When triclinic Cd1 Cs1 Li1 O2(010) (space group P-1, triclinic) (11.2 Å film) is calculated with HSEsol, the calculated Eg is 2.57 eV.

When the (11-20) surface of La2LuScO6 (space group P3m1) (3.7 Å film) is calculated with r²SCAN+rVV10, the calculated Eg is 3.05 eV.

When trigonal Pt1 S3 Te1 Zr1 (space group P3m1, trigonal) is calculated with BEEF-vdW (remark: doubtful: the gap is so narrow that the bands may be crossed or inverted), the calculated Eg is 0.13 eV.

When a (100) film of Zr2PdNi2 (about 10 Å thick (on the ordered crystal's own axes)) is calculated with PBEsol, the calculated Eg is 0.00 eV.

We ran HSE06 on trigonal Ni1 O6 Sr1 Te1(11-20) (space group P312, trigonal) (10.0 Å film) (remark: doubtful: the cells may be in different spin or electronic states, so their differences needn't come from the stated change) and found that its calculated Eg is 2.07 eV.

We ran PBEsol on hexagonal As1 Au1 Sr1(11-20) (space group P-6m2, hexagonal) (8.9 Å film) and found that its calculated Eg is 0.21 eV.

In experiments on bulk LiAlSe2 (Pna21), the band gap is 3.6 eV (powder, optical band gap). We ran revTPSS on the (010) face of orthorhombic LiAlSe2 (lithium aluminum selenide) (space group Pna21, orthorhombic) (4.1 Å film) and found that its calculated Eg is 3.15 eV.

We ran HSE06 on the (100) surface of Mg4PtCu (space group I422) (9.6 Å film) and found that its calculated Eg is 0.00 eV.

We ran HSE06 on CuI2Br (space group P21/m) and found that its calculated Eg is 1.49 eV.

We ran HSE06 on tetragonal Cu4 La3 O2 P4(101) (space group I4/mmm, tetragonal) (7.9 Å film) and found that its calculated Eg is 0.00 eV.

Experiment gives bulk Si (BC8, Ia-3) a band gap of 0.03 eV (direct). We ran HSE06 on the (110) surface of Si (space group Ia-3) (4.7 Å film, hydrogen-capped) and found that its calculated Eg is 2.78 eV.

When hexagonal Al5 V1(10-10) (space group P6322, hexagonal) (4.2 Å film) is calculated with PBEsol, the calculated Eg is 0.00 eV.